NaBiGe2O6 [R3], compare: mixture by RPBE against the same mixture → ΔE$_{RPBE}$ vs. competing-phase mixture 216 meV/atom
RhAs [Pnma] by r2SCAN+rVV10 → volume 15.4 A^3/atom; vs lab value: volume 15.09 Å³/atom (diffraction)
AuVO4 [C2/c] by r2SCAN → incompressibility 77 GPa
CuIMnSe [P4/nmm] by r2SCAN+rVV10 → magnetic moment 0.00 μB per atom
P2H4S [Cmcm] by r2SCAN+D4 → ρ 1.52 g/cm^3, energy above the convex hull of competing phases 32 meV/atom
AgVCl6 [Fddd] by HSE06 → calculated bandgap energy 1.62 eV
cesium copper molybdenum selenide (CsCuMoSe$_{4}$) [I$\bar{4}$] by r2SCAN+rVV10 → volume 28.4 A^3/atom
sodium copper phosphide (NaCuP) [P6$_{3}$/mmc], NSP calculation by r2SCAN → volume 18.6 A^3/atom
lithium manganese scandium selenide (LiMnScSe$_{3}$) [P6$_{3}$22] by r2SCAN+rVV10 → ρ 4.81 g/cm^3, energy above the convex hull of competing phases 47 meV/atom, atomisation energy per atom 4.39 eV per atom
BeB2C2 [Pmmn] by r2SCAN → calculated direct gap E$_{g}$^dir 0.98 eV
H$_{2}$In$_{3}$PTe$_{3}$ [P1] by r2SCAN → calculated bandgap energy 2.11 eV
F$_{6}$Rb$_{2}$S [C2/m] by diffusion Monte Carlo on cohesion (with LDA's fixed nodes, against r2SCAN) → DMC correction to the cohesive energy -0.13 eV per atom